Calculated properties

[HSE06] Ca2CuO2Br [#166]: calculated band gap = 4.19 eV
[HSE06] Li2BaPtCl8 [#2]: calculated band gap = 2.69 eV
[r²SCAN] KMn(CN)3 [#14]: calculated band gap = 0.28 eV
[HSE06] Ca2LaRuO6 [#2]: calculated band gap = 2.62 eV
[HSE06] Gd4TiO4Se4 [#12]: calculated band gap = 1.31 eV; vs measured: band gap 0.38 eV (polycrystal, transport gap)
[HSE06] Cs3PO4 [#62]: calculated band gap = 5.19 eV
[HSE06] Ba3Mg2Cu2Sb4 [#164]: calculated band gap = 0.72 eV
[HSE06] CsRbSnSe2S [#12]: calculated band gap = 2.92 eV
[HSE06] HgAsBr [#11]: calculated band gap = 1.81 eV
[r2SCAN+U] Na2USnCl8 [#10]: calculated band gap = 0.96 eV
[HSE06] Na2CaThF8 [#119]: calculated band gap = 9.15 eV
[HSE06] cubic Y2O3 [#206]: calculated band gap = 5.65 eV; vs measured: band gap 5.7 eV
[HSE06] Cs2RbInP2 [#72]: calculated band gap = 1.56 eV
[HSE06] K2NbBr4Cl2 [#12]: calculated band gap = 1.65 eV
[HSE06] RbCu(CO3)2 [R-3]: calculated band gap = 2.04 eV
[HSE06] Na3EuF7 [#8]: calculated band gap = 1.21 eV
[r2SCAN+U+rVV10] FeGe2F6 [#15]: calculated band gap = 1.37 eV
[HSE06] BaPaUO6 [#163]: calculated band gap = 3.58 eV
[r²SCAN] Ba3Rh2Zn [#14]: calculated band gap = 0.00 eV
[HSE06] Li4AlRhO6 [#5]: calculated band gap = 1.03 eV
[HSE06] RbSrNpCl6 [#163]: calculated band gap = 3.88 eV
[r2SCAN+rVV10] C21H15BiO6 [#146]: calculated band gap = 3.65 eV
[HSE06] CsHg3Br7 [#12]: calculated band gap = 2.74 eV
[r2SCAN+U+rVV10] MnAlCl5 [#15]: calculated band gap = 4.43 eV